Computed values

crystal; symmetry; case; theory; remark; result; measured
monoclinic Li2ZrO3; C2/c; -3% biaxial strain in the (001) plane; DFT (PBE); doubtful; hole mass (harmonic mean over directions) 1.283 m_e; -
La1 Na1 O6 Zr2; P4/mmm; at 8 GPa; DFT (PBE); doubtful; hole mass (harmonic mean over directions) 1.425 m_e; -
high-temperature Ru2Ge3; -; +0.75% biaxial strain in the (001) plane; mBJ; doubtful: the gap is so narrow that the bands may be inverted; hole mass (harmonic mean over directions) 0.271 m_e; -
ZrTiO4; P2/c; +2% biaxial strain in the (010) plane; r2SCAN meta-GGA; doubtful; hole mass (harmonic mean over directions) 1.871 m_e; -
Hf1 Mo1 O5; C2; -; DFT (PBEsol); doubtful; hole mass (harmonic mean over directions) 2.771 m_e; -
Hf1 Mg1 O3; R3m; on the lattice of MgTiO3; DFT (PBE); -; hole mass (harmonic mean over directions) 1.549 m_e; -
Mg1 S2 Se2 Zn3; P3m1; at 4 GPa; DFT (PBEsol); -; hole mass (harmonic mean over directions) 0.345 m_e; -
ScInN2; Pmn21; +2.4% uniaxial strain along [001], other dimensions held; DFT (PBEsol); -; "hole mass (harmonic mean over directions) 1.044 m_e; energy relative to the unstrained cell 4.568 meV/atom; uniaxial stress, positive in tension 4.125 GPa"; -
Mo1 O6 W1; P2_1; -1% biaxial strain in the (001) plane; DFT (PBEsol); doubtful; hole mass (harmonic mean over directions) 1.710 m_e; -
Hg1 Mg1 Te3 Zn1; Imm2; +2% biaxial strain in the (001) plane; DFT (PBEsol); -; "hole mass (harmonic mean over directions) 0.179 m_e; energy relative to the unstrained cell 3.275 meV/atom; mean in-plane stress, positive in tension 0.840 GPa"; -
MnSO4; Cmcm; -; DFT-LDA; -; "hole mass (harmonic mean over directions) 1.234 m_e; largest spin moment on one atom 4.829 μB"; ordered moment 4.8 μB (for Mn, 4.2 K, neutron powder diffraction)
O1 Sn1; Cmc2_1; -; DFT-LDA; -; hole mass (harmonic mean over directions) 0.896 m_e; -